Relaxed structures from a DFT study of AlP (F-43m) with Zn on 1.56% of the Al sites (3.8×10²⁰ cm⁻³); periodic array of neutral dopants, at the undoped r2SCAN lattice

They can include metastable forms, forms that only their symmetry keeps from distorting, and reference structures, such as a clean host or a free molecule. Many lattices were held, and may come from another functional.

A doped cell (63 Al, 64 P and 1 Zn atoms), relaxed in r2SCAN on the undoped crystal's lattice:
128
Lattice="0 10.9567 10.9567 10.9567 0 10.9567 10.9567 10.9567 0" pbc="T T T"
Zn 0 0 0
Al 2.728 2.728 0.014
Al 5.478 5.478 -0.001
Al 8.229 8.229 0.014
P 1.371 1.371 1.371
P 4.111 4.111 1.369
P 6.846 6.846 1.369
P 9.586 9.586 1.371
Al 2.728 0.014 2.728
Al 0.014 2.728 2.728
Al 5.476 2.739 2.739
Al 2.739 5.476 2.739
Al 8.218 5.481 2.739
Al 5.481 8.218 2.739
Al 10.942 8.229 2.728
Al 8.229 10.942 2.728
P 4.111 1.369 4.111
P 1.369 4.111 4.111
P 6.848 4.109 4.109
P 4.109 6.848 4.109
P 9.588 6.846 4.111
P 6.846 9.588 4.111
P 12.326 9.588 4.105
P 9.588 12.326 4.105
Al 5.478 -0.001 5.478
Al 2.739 2.739 5.476
Al 8.218 2.739 5.481
Al -0.001 5.478 5.478
Al 5.478 5.478 5.478
Al 10.957 5.478 5.478
Al 2.739 8.218 5.481
Al 8.218 8.218 5.476
Al 13.693 8.22 5.475
Al 5.478 10.957 5.478
Al 10.957 10.957 5.472
Al 8.22 13.693 5.475
P 6.846 1.369 6.846
P 4.109 4.109 6.848
P 9.588 4.111 6.846
P 1.369 6.846 6.846
P 6.848 6.848 6.848
P 12.327 6.848 6.848
P 4.111 9.588 6.846
P 9.588 9.588 6.847
P 15.065 9.587 6.848
P 6.848 12.327 6.848
P 12.326 12.326 6.847
P 9.587 15.065 6.848
Al 8.229 0.014 8.229
Al 5.481 2.739 8.218
Al 10.942 2.728 8.229
Al 2.739 5.481 8.218
Al 8.218 5.476 8.218
Al 13.693 5.475 8.22
Al 0.014 8.229 8.229
Al 5.476 8.218 8.218
Al 10.956 8.217 8.217
Al 16.438 8.22 8.22
Al 2.728 10.942 8.229
Al 8.217 10.956 8.217
Al 13.696 10.958 8.217
Al 5.475 13.693 8.22
Al 10.958 13.696 8.217
Al 8.22 16.438 8.22
P 9.586 1.371 9.586
P 6.846 4.111 9.588
P 12.326 4.105 9.588
P 4.111 6.846 9.588
P 9.588 6.847 9.588
P 15.065 6.848 9.587
P 1.371 9.586 9.586
P 6.847 9.588 9.588
P 12.327 9.587 9.587
P 17.809 9.587 9.587
P 4.105 12.326 9.588
P 9.587 12.327 9.587
P 15.067 12.326 9.588
P 6.848 15.065 9.587
P 12.326 15.067 9.588
P 9.587 17.809 9.587
Al 8.229 2.728 10.942
Al 2.728 8.229 10.942
Al 5.478 5.478 10.957
Al 10.957 5.472 10.957
Al 8.217 8.217 10.956
Al 13.696 8.217 10.958
Al 5.472 10.957 10.957
Al 10.957 10.957 10.957
Al 16.441 10.957 10.957
Al 8.217 13.696 10.958
Al 13.696 13.696 10.956
Al 10.957 16.441 10.957
P 9.588 4.105 12.326
P 6.848 6.848 12.327
P 12.326 6.847 12.326
P 4.105 9.588 12.326
P 9.587 9.587 12.327
P 15.067 9.588 12.326
P 6.847 12.326 12.326
P 12.327 12.327 12.327
P 17.809 12.326 12.326
P 9.588 15.067 12.326
P 15.065 15.065 12.327
P 12.326 17.809 12.326
Al 8.22 5.475 13.693
Al 5.475 8.22 13.693
Al 10.958 8.217 13.696
Al 8.217 10.958 13.696
Al 13.696 10.956 13.696
Al 10.956 13.696 13.696
Al 16.438 13.693 13.693
Al 13.693 16.438 13.693
P 9.587 6.848 15.065
P 6.848 9.587 15.065
P 12.326 9.588 15.067
P 9.588 12.326 15.067
P 15.065 12.327 15.065
P 12.327 15.065 15.065
P 17.805 15.065 15.065
P 15.065 17.805 15.065
Al 8.22 8.22 16.438
Al 10.957 10.957 16.441
Al 13.693 13.693 16.438
Al 16.435 16.435 16.435
P 9.587 9.587 17.809
P 12.326 12.326 17.809
P 15.065 15.065 17.805
P 17.805 17.805 17.805
